Experimentally, NiSi (Pnma) has a volume of 12.10 Å³/atom (diffraction). Calculations on B20 NiSi in P213 with the RPA on the volume (on r2SCAN's orbitals) yield a volume in the random-phase approximation of 11.41 Å3/atom.
With the RPA on the volume (on r2SCAN's orbitals), we obtain for titanium molybdenum boride (TiMo3B8) in R3m, #160 a volume in the random-phase approximation of 8.88 Å3/atom.
With the RPA on the volume (on r2SCAN's orbitals), we obtain for TcZrBN in Cmcm, #63 a volume in the random-phase approximation of 10.89 Å3/atom.
In experiments on Al2Si2O9H4 (Cc), the volume is 9.67 Å³/atom (12 K, diffraction). Calculations on Al2Si2O9H4 in Cc, #9 with the RPA on the volume (on r2SCAN's orbitals) yield a volume in the random-phase approximation of 9.72 Å3/atom.
When Ag2S (P21/c) is measured, the volume is 18.90 Å³/atom (diffraction). With the RPA on the volume (on r2SCAN's orbitals), we obtain for silver sulfide (Ag2S) in Cmcm, #63 a volume in the random-phase approximation of 19.84 Å3/atom.
With the RPA on the volume (on r2SCAN's orbitals), we obtain for Rb3AgO in P63/mmc a volume in the random-phase approximation of 35.33 Å3/atom.
Calculations on intermetallic Re2Ru3Os2Ir5 in Amm2, #38 with the RPA on the volume (on r2SCAN's orbitals) yield a volume in the random-phase approximation of 14.09 Å3/atom.
With the RPA on the volume (on r2SCAN's orbitals), we obtain for SrTh2H6 in P4/nmm a volume in the random-phase approximation of 13.73 Å3/atom.